Simulation summary

1. CsNiClF2 (Ama2): r2SCAN+U+rVV10 (remark: the magnetic order is undecided) largest atomic moment 1.70 μB, magnetisation 0.22 T, lead of parallel spins over the best other order 0.0 meV per magnetic atom
2. rhombohedral Gd2CS (R-3m): DFT-PBE largest atomic moment 6.88 μB, magnetisation 0.00 T, size of the spin polarisation at Fermi level 0.0 %, lead of parallel spins over the best other order -3 meV per magnetic atom
3. orthorhombic Mg2MnGe2 (Cmcm): DFT-r2SCAN largest atomic moment 3.57 μB, magnetisation 0.00 T, size of the spin polarisation at Fermi level 0.0 %, lead of parallel spins over the best other order -96 meV per magnetic atom
4. cubic Cs2CdPdBr6 (Fm-3m): DFT-r2SCAN largest atomic moment 0.96 μB, magnetisation 0.00 T, size of the spin polarisation at Fermi level 0.0 %, lead of parallel spins over the best other order -107 meV per magnetic atom
5. orthorhombic LiMnVO4 (Imma): r2SCAN+U largest atomic moment 4.14 μB, magnetisation 0.00 T, lead of parallel spins over the best other order -18 meV per magnetic atom
6. tetragonal CuMn2InTe4 (I-42m): r2SCAN+rVV10 largest atomic moment 4.30 μB, magnetisation 0.00 T, lead of parallel spins over the best other order -75 meV per magnetic atom
7. tetragonal Sr2FeO3Cl (P4/nmm): r2SCAN+rVV10 largest atomic moment 3.62 μB, magnetisation 0.00 T, lead of parallel spins over the best other order -255 meV per magnetic atom [experimental value: ordered moment = 3.93 μB (for Fe, at 4 K, by neutron diffraction, on a powder)]
8. rhombohedral La2CuAlO6 (R-3): DFT-r2SCAN largest atomic moment 1.03 μB, magnetisation 0.00 T, lead of parallel spins over the best other order -18.2 meV per magnetic atom